[r2SCAN] SiN2 (Pa-3): crystal density = 4.26 g/cm^3, energy relative to the most stable decomposition products = 378 meV atom⁻¹, E_coh per atom = 5.36 eV per atom
[the study of a defect in HSE06 (with r2SCAN+rVV10's lattice and size correction)] ZrSnO3 (R-3), interstitial Zn: HSE06 donor charge transition level below the conduction band minimum = 1.64 eV, HSE06 defect acceptor level above the VBM = 2.05 eV, deepest defect level from the nearest band edge (HSE06) = 1.35 eV
[RPBE] hexagonal KZnBi(11-22) surface (P-6m2): surface energy = 0.2 J/m^2
[r2SCAN+U] Li12MgFe3(HPO4)4(PO4)4 (P-1): atomic volume = 9 Å^3/atom
[r2SCAN] monoclinic Ac5Ir2O12 (C2/m): shear elastic modulus = 51 GPa, Young modulus = 135 GPa
[HSE06] Ag2BiGa2Al7S16 (C2): net magnetization = 0.0 Bohr magnetons per atom
[r2SCAN+U] rhombohedral Ni5O8 (R-3m): theoretical VBM–CBM gap = 0.9 eV
[r2SCAN] orthorhombic Bi24V2O41(111) surface (P222): surface energy = 0.5 J/m^2
[r2SCAN+U] Y15ScMo16O48 (Cm): atomic volume = 12 Å^3/atom
[HSE06] orthorhombic NaCuSe2 (Pnnm): theoretical minimum direct band gap = 1.47 eV, theoretical band gap including spin-orbit coupling = 0.81 eV
[DD-r2SCANH with spin-orbit coupling] BaSnO2 (C2/c): DD-r2SCANH minimum direct gap minus fundamental gap = 0.07 eV
[GW (G₀W₀@r2SCAN)] skippenite (Bi2TeSe2) (R-3m), start: r²SCAN: theoretical VBM–CBM gap = 1.2 eV [measured: Bi2TeSe2 (alloy, R-3m): band gap = 0.25 eV (ARPES at 10-80 K)]
[r2SCAN] cubic Pb15ZnTe16(100) surface (Im-3m) (remark: may be polar): surface energy = 0.2 J/m^2
[r2SCAN] tetragonal TbNb2Al4(112) surface (I4/mmm): surface energy = 1.8 J/m^2
[HSE06] tetragonal Ag2MgGeTe4 (I-42m): theoretical VBM–CBM gap = 0.8 eV
[r2SCAN+rVV10] orthorhombic CaGa2S4 (Cccm): E_f = -1.3 eV per atom